At the GGA-PBEsol level, Nb5VC6 [P-3m1] shows a density of states within about 0.4 eV of the Fermi energy of 0.399 states/eV per atom, a Voigt–Reuss–Hill shear modulus of 212.3 GPa, a VRH Young's modulus of 521.2 GPa, a stiffness matrix element C11 of 587.5 GPa, a stiffness matrix element C12 of 168.5 GPa and a stiffness matrix element C13 of 203.2 GPa.

According to r2SCAN-L, SrCaNH [R3m] has an electron effective mass of 0.71 m_0.

At the r²SCAN level, tetragonal ordered K0.25Rb0.75SrBi [I4mm] (+2.4% biaxial strain in the (001) plane) shows an elastic strain energy of 3.459 meV per atom and an average in-plane stress (tensile positive) of 0.464 GPa.

According to rev-vdW-DF2, orthorhombic SbH [Aem2] has a crystal density of 4.911 g/cm3 and a b of 4.372 angstrom.

At the MACE-MPA-0 (machine-learned potential) level, rhombohedral Y3C [R-3m] shows an enthalpy of formation of -0.19 eV per atom.

At the DFT-LDA level, cubic Zn2Ge [Fm-3m] shows a V/N of 16.8 Å3/atom.

At the r²SCAN level, rhombohedral Ta2PtCu3 [R-3m] (on the lattice of Ta2PtAl3) (remark: without LO-TO splitting) shows a highest optical phonon frequency at Γ of 301 cm^-1.

According to GGA-PBEsol, hexagonal Ti3Ru3GeSi2 [P-62m] (remark: without LO-TO splitting) has a highest optical phonon frequency at Γ of 419 cm^-1.

At the DFT-LDA level, hexagonal Ti2AgNiAl2 [P-6m2] shows an enthalpy of formation of -0.35 eV per atom.

At the HISS+SOC level, Be2HgZnTe4 [P3m1] shows a V/N of 26.7 Å3/atom.

At the DD-RSH-CAM level, trigonal ordered Na0.5Li0.5BeSb [P-3m1] (+3.6% uniaxial strain along [11-20], other dimensions held) shows a theoretical minimum vertical band gap of 1.713 eV.

At the DFT-LDA level, KLiTe [Pnma] shows a V/N of 26.8 Å3/atom. Experimentally, KLiTe (P4/nmm) has a volume of 30.12 Å³/atom (diffraction).

According to SevenNet-0 (machine-learned potential), HfPtRhIn [F-43m] has a V/N of 17.7 Å3/atom.

According to r²SCAN, trigonal BaInSiH [P3m1] has an enthalpy of formation of -0.47 eV per atom.

According to PET-OMAD-S (machine-learned potential), monoclinic ordered K0.5Rb0.5BiS2 [C2] has a Voigt–Reuss–Hill shear modulus of 8.86 GPa, a VRH Young's modulus of 22.79 GPa, a polycrystalline Poisson's ratio ν (Hill average) of 0.286, a longitudinal acoustic velocity (polycrystalline average) of 2.539 km s⁻¹, a polycrystalline shear wave velocity of 1.390 km s⁻¹ and a θD from elastic constants of 147.9 K.

At the WC level, rhombohedral LaYO3 [R-3] shows a V/N of 15.8 Å3/atom.

According to r²SCAN, orthorhombic Sr2AgCd [Amm2] has a frequency of the lowest Γ-point optical mode (negative values denote imaginary frequencies) of 68.08 cm^-1.

At the rMGGAC level, O [P42/mnm] shows a largest local spin magnetic moment μ_spin of 0.832 μB.

According to HISS, LaBi2As [C2/m] has a theoretical band-gap energy of 0.00 eV.

At the SCAN+rVV10 level, tetragonal LuNi2B2C [I4/mmm] (+1% uniaxial strain along [001]) shows a density of states within about 0.2 eV of the Fermi energy of 0.488 states/eV per atom, an elastic strain energy of 0.976 meV per atom and a uniaxial tensile stress (negative in compression) of 3.219 GPa.

According to HSE, orthorhombic Ca2Sn3 [Immm] has a V/N of 29.8 Å3/atom.

According to r²SCAN, monoclinic Ge2MnTe4 [C2/m] has an average distance from Ge to its 6 nearest neighbors of 2.973 angstrom.

According to HSE, tetragonal Ga4NPSbAs [I-4] has an electron effective mass of 0.10 m_0.

At the PET-MAD-S 1.6 (machine-learned potential) level, SnZnS2 [P-3m1] shows an enthalpy of formation of -0.48 eV per atom.